indium tantalate (InTaO4) (space group Cmmm, orthorhombic) by GW (G0W0@PBE) → calculated minimum direct band gap 3.807 eV
BiLiTeO6 (space group Imma, orthorhombic) by DFT-HSE06 → calculated minimum direct band gap 1.631 eV
hexagonal tungsten trioxide (space group P6/mmm, hexagonal), +1.6% strain along the [0001] axis, no transverse cell relaxation by HSE06@PBE → calculated minimum direct band gap 2.980 eV; vs expt.: unstrained WO3 (P21/c): smallest direct gap = 3.5 eV (direct optical gap, photoelectrochemical)
wurtzite GaSb (space group P63mc) by DFT-HSE06 → calculated minimum direct band gap 0.251 eV; vs expt.: GaSb (P63mc): band gap = 0.84 eV (nanostructure, monochromated valence EELS onset)
ScSbSe2Te, sheet, +1% biaxial strain in its plane by rSCAN → calculated minimum direct band gap 1.451 eV
ordered AlP0.5As0.5 (space group P3m1, trigonal) by GLLB-SC → calculated minimum direct band gap 3.241 eV
4H-silicon carbide, +2% strain along the [11-20] axis, no transverse cell relaxation by HSE03 → calculated minimum direct band gap 4.147 eV; vs expt.: unstrained SiC (3C, F-43m): smallest direct gap = 5.8 eV (X5v-X1c critical point transition, assigned with band calculation, reflectivity)
tetragonal silicon disulfide (space group I-42d, tetragonal) by HSE06@PBE → calculated minimum direct band gap 3.848 eV